Ni2AgIn2(11-20) surface [P3m1] (slab thickness = 8.6 Å) was studied in r2SCAN meta-GGA, where its WF equals 4.40 eV.
Cs4CrSe4 [I-42m] was studied in r2SCAN meta-GGA, where its E_form equals -1.18 eV/atom.
Y2Pd2Au [P4/mbm] was studied in HSE06 hybrid DFT (remark: doubtful: it includes the strain energy of another functional's geometry), where its E_form equals -1.02 eV/atom.
Within HISS, the (100) surface of WPt5 [Cmmm] (5.8 Å film) (remark: doubtful: it includes the strain energy of another functional's geometry) is found to have a surface energy σ of 2.52 J/m².
The (010) surface of HfZrVN3 [Imm2] (6.7 Å film) was studied in SevenNet-l3i5 (machine-learned potential), where its surface energy σ equals 1.38 J/m².
Within vdW-DF-cx, Ge substituting for In (site 1 of 2) in In2Ga3Al3P8 [Pm] (site fraction 1/4) (remark: doubtful: it includes the strain energy of another functional's geometry) is found to have a substitution energy of 0.99 eV.
Cu2Au2InSb [Imm2] was studied in GGA-PBEsol (remark: doubtful: the cell and its end members may not have kept one structure), where its mixing enthalpy with respect to F-43m Cu4InSb and F-43m Au4InSb equals -29.02 meV per atom.
Within MACE-MPA-0 (machine-learned potential), AgAlSiTe4 [I-4] is found to have an E_form of -0.25 eV/atom.
Within HSE12s, Ga substituting for B in PdNi2B [Cmcm] (site fraction 1/6) (remark: doubtful: it relaxed to a cell whose proportions differ from the given one's by over 8%) is found to have a N(E) within ~0.4 eV of EF of 0.344 states/eV per atom.
CoNi [I41/amd] was studied in r2SCAN meta-GGA, where its N(E) within ~0.4 eV of EF equals 0.829 states/eV per atom, its spin polarisation of the electronic states near the Fermi level equals -67.39 % and its max. atomic spin moment ms equals 1.969 Bohr magnetons. As measured, CoNi (alloy, Fm-3m) has an ordered moment of 1.8 μB (for Co, neutron diffuse scattering).
Within r2SCAN meta-GGA, As substituting for P in Sc8P3S4O [R-3m] (site fraction 1/6) is found to have a lattice constant a of 7.314 Å, a lattice parameter c of 18.07 Å, a mean distance between the dopant and its 6 nearest neighbours of 2.616 Å and a relative variation of the volume per atom of 0.635 %.
Within r2SCAN meta-GGA, Ba substituting for Rb (site 1 of 2) in Rb2InBiBr6 [R3] (site fraction 1/6) is found to have a calculated max. energy gap near EF of 1.421 eV and a calculated occupied-unoccupied gap of 0.000 eV.
Within HSE06 hybrid DFT, the (100) surface of In4GaN5 [Imm2] (6.9 Å film) is found to have an ionization energy of 5.81 eV.
Within mTASK, Al substituting for Ga (site 1 of 2) in ScInGaN3 [C2/m] (site fraction 1/4) is found to have a calculated max. energy gap near EF of 2.521 eV and a calculated occupied-unoccupied gap of 2.521 eV.
Within HSE06 hybrid DFT, I substituting for Te (site 1 of 2) in NbMo3Se6Te2 [P3m1] (site fraction 1/8) is found to have a N(E) within ~0.4 eV of EF of 0.265 states/eV per atom.
A (010) film of ScAlO3 (about 8 Å thick (on the ordered crystal's own axes), with Ga for the outermost Sc) was studied in DFT-LDA, where its E_vac − E_CBM equals 3.90 eV.
Within HSE06 hybrid DFT, In2Ga3P5(1 0 0) surface [I-4m2] (slab thickness = 5.9 Å) is found to have a calculated band gap of 0.96 eV. Measurements on Ga0.6In0.4P (alloy, F-43m) find an optical gap of 1.85 eV (continuous film 3-3.5 nm thick on GaP(111), made by In ion implantation and annealing, optical absorption edge extrapolation).
Within DFT-LDA, Cl substituting for Si in FeSi-type ruthenium monosilicide [P213] (site fraction 1/16) (remark: doubtful: it includes the strain energy of another functional's geometry) is found to have a substitution energy of 3.63 eV.
BaCoF6(11-20) surface [R-3m] (slab thickness = 7.3 Å) was studied in GGA-PBEsol, where its magnetic moment per atom equals 0.12 Bohr magnetons per atom.
Within GGA-PBEsol, MgAu7Al2 [Fmmm] is found to have a N(E) within ~0.4 eV of EF of 0.294 states/eV per atom.
PbCdOCl2(0 0 1) surface [P21/c] (slab thickness = 8.9 Å) was studied in r2SCAN meta-GGA, where its E_vac − E_CBM equals 3.96 eV.
Within r2SCAN meta-GGA, a neutral Sc vacancy (next to 4 As and 2 Se) in Sc5As4Se [I4/m] (30-atom cell) is found to have an average outward displacement of the defect's nearest neighbors of 0.025 Å and a maximum host-atom displacement of 0.060 Å.
A neutral vacant Mn site in MnFe3Ni4 [P2/m] (simulation box of 32 atoms) was studied in PBEsol+DMFT, where its largest paramagnetic-state d-shell local moment at long times equals 3.434 Bohr magnetons and its largest instantaneous d-shell magnetic moment equals 3.617 Bohr magnetons.
Within GGA-PBEsol, Ta3NbNi8Cu4 [Fmm2] is found to have a volume per atom of 12.2 Å3/atom.
Within BEEF-vdW, Ba substituting for Gd in gadolinium vanadate [I41/amd] (site fraction 1/6) (remark: doubtful: it includes the strain energy of another functional's geometry) is found to have a substitution energy of 4.70 eV.
Within HSE06 hybrid DFT, PbHf3O7 [P21/m] is found to have a calculated band gap of 4.29 eV.
BaLaBi(1 0 0) surface [I4/mmm] (slab thickness = 7.4 Å) was studied in r2SCAN meta-GGA, where its mean distance to the closest neighbouring atom equals 3.451 Å, its film thickness measured between the outermost atomic centers equals 6.140 Å and its minimum interatomic distance equals 3.269 Å.
P substituting for N (next to 4 Ti and 2 W) in Ti2W2N3 [I4/mmm] (site fraction 1/15) was studied in optPBE-vdW, where its N(E) within ~0.4 eV of EF equals 0.394 states/eV per atom.
A neutral vacant Ba site (8-fold site) in Ba6Ni5O15 [R32] (supercell size: 26 atoms, reference: pure elements) was studied in SOGGA (remark: doubtful: it includes the strain energy of another functional's geometry), where its formation energy E_f equals 6.67 eV.
A neutral La interstitial in LaY4 [R-3m] (simulation box of 35 atoms) was studied in GGA-PBEsol, where its N(E) within ~0.4 eV of EF equals 1.437 states/eV per atom.
Within DFT-LDA, a (001) film of La4GeSb (about 9 Å thick (on the ordered crystal's own axes), with Bi for the outermost Sb) is found to have a N(E) within ~0.2 eV of EF of 1.323 states/eV per atom.
Within GGA-PBEsol, a neutral O vacancy (next to 1 Hf and 2 V) in V4HfTiO10 [Amm2] (48-atom cell, from the pure elements) (remark: doubtful: two programs disagree under PBEsol) is found to have a formation energy E_f of 5.64 eV.